r²SCAN0 run on Li2WO3(TeO3) in P2_1/c, monoclinic, structure relaxed at the r²SCAN level finished: calculated least direct gap = 5.93 eV
RPA run on xenotime terbium phosphate, structure relaxed at the r²SCAN level (remark: Reuss's bound; only a stand-in for this quantity) finished: bulk modulus = 154 GPa
PBE+D3 run on sodium beta-alumina in P6_3/mmc, hexagonal finished: lattice constant a = 5.620 Å, lattice constant c = 22.636 Å; vs experiment: a = 5.59, c = 22.6 Å (β-alumina)
rVV10 run on FeB-type YNi in Pnma, orthorhombic finished: lattice constant a = 7.115 Å, lattice constant b = 4.195 Å, lattice constant c = 5.479 Å; vs experiment: a = 7.156, b = 4.124, c = 5.515 Å (diffraction, on the paper's own axes)